Compound  Space group  Case  Functional  Result  expt.
MnZn  Pm-3m  -  DFT-PBEsol  cell parameter a 2.940 Å; ρ_calc 7.858 g cm⁻³; average distance from each atom to its closest neighbor 2.547 Å; shortest bond length from Zn to its first coordination sphere 2.547 Å; longest Zn bond length in the first coordination shell 2.547 Å  a = 3.07 Å (diffraction)
tetragonal Rb3SbSe4  I-42m  -  PET-OMat-S (machine-learned potential)  wavenumber of the lowest-lying optical phonon at the Brillouin zone centre (negative if imaginary) 16.95 cm^-1  -
cubic ThB12  Fm-3m  (111) biaxial strain, ε = -1.2%  CHGNet 0.3.0 (machine-learned potential)  volume per atom 8 A^3/atom  -
trigonal CdZnSSe  P3m1  -  Stillinger-Weber (force field)  volume per atom 24 A^3/atom  -
monoclinic ZrTiO4  C2/m  +0.8% uniaxial strain parallel to [010]  DFT-PBEsol  effective mass of electrons 2.00 m0  -
rhombohedral Mg2AsI  R3m  -  DFT-PBE  shear modulus (VRH average) 7.86 GPa; Hill Young's modulus EH 20.33 GPa; c11 53.35 GPa; c12 27.34 GPa; c13 5.11 GPa  -
monoclinic WMoN2  Cc  (001) biaxial strain, ε = -3%  DFT-PBE  volume per atom 10 A^3/atom  -
rhombohedral LaFeO3  R-3c  spins ferromagnetic  DFT-PBE  near-Fermi-level density of states (DOS, window half-width ≈ 0.2 eV) 0.557 states/eV per atom; spin polarization around the Fermi energy -55.47 %; largest atomic spin magnetic moment 2.893 Bohr magnetons  LaFeO3 (Pnma): ordered moment = 4.6 μB (for Fe)